First-principles data

[r2SCAN+rVV10] CoMoB [No. 62]: mean atomic volume = 10.0 Å³ per atom [experimental value: volume = 10.39 Å³/atom (diffraction)]